GGA-PBE run on Sr2TiSnO6 (C2/m) finished: enthalpy of formation = -2.7 eV atom⁻¹
GGA-PBE run on ZrSiC2 (P3m1) (remark: doubtful: it includes the strain energy of another functional's geometry) finished: enthalpy of formation = 0.0 eV atom⁻¹
GGA-PBE run on Ti2WC2Si (P63mc) finished: enthalpy of formation = -0.6 eV atom⁻¹
GGA-PBEsol run on MnNiS2 (R-3m) (remark: doubtful) finished: enthalpy of formation = -0.4 eV atom⁻¹
PBE+D3(BJ) run on molybdenum diarsenide (MoAs2) (I4/mmm) finished: enthalpy of formation = -0.1 eV atom⁻¹
GGA-PBEsol run on ordered Ga0.2Al0.8As0.6Sb0.4 (R3m) finished: enthalpy of formation = -0.2 eV atom⁻¹
PBE+D4 run on gamma-silicon nitride (Fd-3m) (remark: doubtful: it includes the strain energy of another functional's geometry) finished: enthalpy of formation = -1.2 eV atom⁻¹; vs observed: formation enthalpy = -776 kJ/mol (powder, oxide melt drop solution calorimetry)
r²SCAN run on Li3InAs2Mo2O14 (P-1) finished: enthalpy of formation = -2.0 eV atom⁻¹